Ga$_{4}$TeSe$_{2}$S (space group R3m, rhombohedral) / PET-MAD-S 1.6+D3(BJ) (machine-learned potential) (remark: without LO-TO splitting) / highest phonon wavenumber at q = 0 (without LO–TO splitting) 325 cm^-1
FeB (space group Pnma, orthorhombic), -1.5% [100] uniaxial strain / PBEsol / average volume per atom 7.7 Å³/atom; vs lab value: unstrained FeB (Pnma): volume 8.23 Å³/atom (300 K, diffraction)
Ni$_{6}$Ag$_{2}$BiSb (space group Pmm2, orthorhombic) / PBEsol / formation enthalpy 0.21 eV per atom
MgCd3Zn4O8 (space group P3m1), +0.75% biaxial strain in the (0001) plane / PBE / average volume per atom 14.1 Å³/atom
TaNb$_{2}$AsO$_{10}$ (space group Pm, monoclinic), -2% [010] uniaxial strain / r²SCAN / average volume per atom 13.2 Å³/atom
NbMoN2 (space group R-3m) / PET-MAD-S 1.6 (machine-learned potential) (remark: doubtful: it relaxed to a cell whose proportions differ from the given one's by over 8%) / formation enthalpy -0.64 eV per atom
ordered In$_{0.4}$Al$_{0.6}$As (space group I$\bar{4}$m2, tetragonal), shear strain of +1.5% between the [100] and [001] directions / PET-OMat-S+D3(BJ) (machine-learned potential) / E(ε) − E(0) 0.768 meV per atom / σ$_{shear}$ 0.651 GPa
Sr$_{2}$SnTiO$_{6}$ (space group Fm$\bar{3}$m, cubic), +1.2% [110] uniaxial strain / rev-vdW-DF2 / calculated lowest direct bandgap 3.093 eV
PtCo$_{3}$SiGe$_{3}$ (space group Pm, monoclinic) / PBE / average volume per atom 13.8 Å³/atom
PdPtSe$_{2}$S$_{2}$, ultrathin sheet / PBE / electron affinity 4.19 eV
CrMoN$_{2}$ (space group P$\bar{6}$m2, hexagonal), same cell size and shape as TiMoN$_{2}$ / rSCAN / D(E) averaged from about 0.2 eV below to about 0.2 eV above E$_{F}$ 0.507 states/eV per atom / average electron speed at the Fermi level 2.713 10⁵ m/s / spin polarisation in the vicinity of the Fermi level 48.46 % / largest single-site spin moment (m$_{max}$) 3.161 μ_B
27R-SiC / SevenNet-l3i5 (machine-learned potential) / average volume per atom 10.5 Å³/atom; vs lab value: volume 10.34 Å³/atom (27-layer polytype, diffraction)